First-principles data

Task: estimate the MACE-MPA-0 (machine-learned potential) result for Pd3Pb (space group R-3m).
Answer: volume 17.5 Å³ per atom
Measurements on Pd3Pb (Pm-3m) find a volume of 16.16 Å³/atom (diffraction).

Task: estimate the PBEsol result for Au7Ag2In2 (space group C2/m).
Answer: volume 18.7 Å³ per atom